Computed values

When C incorporated on the N sublattice in rhombohedral ZrNb2N3 (space group R32) (4.17% C doping) is calculated with DFT (r2SCAN), the a is 5.264 Å, the c-axis lattice parameter is 16.66 Å, the average nearest-neighbor distance at the 6-coordinate dopant site is 2.229 Å and the atomic volume change ΔΩ/Ω_0 is 0.210 %.
When cubic BeCu3S4 (space group P-43m) is calculated with GAM, the near-Fermi-level density of states (DOS, window half-width ≈ 0.4 eV) is 0.690 states/eV per atom and the mixing enthalpy with respect to F-43m BeS and F-43m CuS is 26.36 meV/atom.
We ran DFT (PBEsol) on a (11-20) film of IrCo2Ni (about 8 Å thick, with Rh for the outermost Co) and found that its mean NN distance is 2.433 Å, its distance between the outermost atomic planes is 6.486 Å and its shortest interatomic distance between a substituted site and the remainder of the film is 2.478 Å.
When the (110) surface of Pb2SeO4F2 (space group C2/c) (8.7 Å film) is calculated with DFT (LDA), the valence band maximum below the vacuum level is 6.16 eV.
We ran DFT (PBEsol) on monoclinic TiIrZn2 (space group P2_1/m) and found that its V/N is 14.1 Å³/atom.
When monoclinic AlInGa4SeS5 (space group Cm) is calculated with r²SCAN+D3(BJ), the formation enthalpy is -0.80 eV per atom.
When a (11-20)-oriented rhombohedral Mg4ZnSe5 surface (space group R3m) (8.3 Å slab) is calculated with hybrid DFT (HSE06), the valence band maximum below the vacuum level is 6.72 eV.
When Li substituting for Sc in rock-salt ScSe (space group Fm-3m) (1 in 16) is calculated with r²SCAN+rVV10, the near-Fermi-level density of states (DOS, window half-width ≈ 0.4 eV) is 0.554 states/eV per atom.
When a (010)-oriented monoclinic LaPdAuSn2 surface (space group P2_1/m) (4.6 Å slab) is calculated with HISS+SOC (remark: doubtful: it includes the strain energy of another functional's geometry), the surface energy is 0.98 J/m².
Experimentally, undoped LiNb3O8 (P21/c) has a band gap of 3.76 eV (powder, diffuse reflectance). We ran hybrid DFT (HSE06) on Pt incorporated on the Li sublattice in orthorhombic LiNb3O8 (space group Cmcm) (1-in-4 replacement) and found that its theoretical widest band gap in the vicinity of the Fermi level is 2.701 eV and its theoretical energy gap between occupied and unoccupied states is 0.000 eV.
We ran TM on a (110)-oriented orthorhombic Mg3Au2In surface (space group Pmc2_1) (11.9 Å slab) (remark: doubtful) and found that its near-Fermi-level density of states (DOS, window half-width ≈ 0.2 eV) is 0.357 states/eV per atom.
We ran DFT (r2SCAN) on Ta substituting for Zr (14-fold site) in Zr6CoGa2 (space group P-62m) (5.56% Ta) and found that its near-Fermi-level density of states (DOS, window half-width ≈ 0.4 eV) is 0.983 states/eV per atom.
We ran DFT (PBEsol) on Sn substituting for Zn (4-fold site) in Zn2Mo3O8 (space group P63mc) (1 in 4) (remark: doubtful: this method may have relaxed the cell to another structure than the given one) and found that its energy of substitution is 2.28 eV.
In the lab, Ta (Im-3m) shows a = 3.303 Å (body-centered cubic, 293 K) and a density of 16.6 g/cm³ (cubic). We ran DFT (r2SCAN) on body-centered cubic Ta and found that its a is 3.307 Å, its volumetric mass density is 16.61 g cm⁻³, its mean NN distance is 2.864 Å and its mean interatomic distance between tantalum and its 8 nearest neighbouring atoms is 2.864 Å.
We ran r²SCAN+D3(BJ) on rhombohedral In8Se7S (space group R3m) and found that its electron band mass is 0.12 mₑ.
When monoclinic Zr3Fe4In (space group C2/m) is calculated with HSEsol, the near-Fermi-level density of states (DOS, window half-width ≈ 0.4 eV) is 0.357 states/eV per atom.
We ran MACE-MPA-0+D3(BJ) (machine-learned potential) on rhombohedral In8SeS7 (space group R3m) and found that its modulus of rigidity (Hill average) is 22.19 GPa, its E_Hill is 55.52 GPa, its maximum zone-centre vibrational frequency of the computational cell is 312.2 cm^-1, its mixing enthalpy with respect to R-3m InS and R-3m InSe is 2.487 meV/atom and its Poisson's ratio (Voigt–Reuss–Hill average) is 0.251.
We ran HISS on a (010)-oriented monoclinic V2CuGa surface (space group P2_1/m) (6.2 Å slab) and found that its vacuum work function is 3.87 eV.
When Sb incorporated on the Sn sublattice (site 3 of 5) in orthorhombic Sn5Ge9 (space group Imm2) (1-in-10 replacement) is calculated with hybrid DFT (HSE06), the near-Fermi-level density of states (DOS, window half-width ≈ 0.4 eV) is 0.162 states/eV per atom.
We ran TM on Ag2SnS2Se (space group Cmc21) (remark: doubtful: it includes the strain energy of another functional's geometry) and found that its formation enthalpy is -0.18 eV per atom.
We ran optB88-vdW on cubic YbPd2 (space group Fd-3m) and found that its near-Fermi-level density of states (DOS, window half-width ≈ 0.4 eV) is 0.516 states/eV per atom.
When the neutral B vacancy in tetragonal LaCoBC (space group P4/nmm) (supercell of 32 atoms) is calculated with DFT (r2SCAN), the average outward displacement of the defect's nearest neighbors is -2.175 Å and the maximum host-atom displacement is 2.175 Å.
We ran hybrid DFT (HSE06) on orthorhombic Zn2SSe (space group Pmn2_1) and found that its formation enthalpy is -0.90 eV per atom.
When Rh incorporated on the Pd sublattice (site 1 of 7) in orthorhombic Pd14ZnAs (space group Amm2) (1-in-28 replacement) is calculated with DFT (PBEsol), the energy of substitution is 0.51 eV.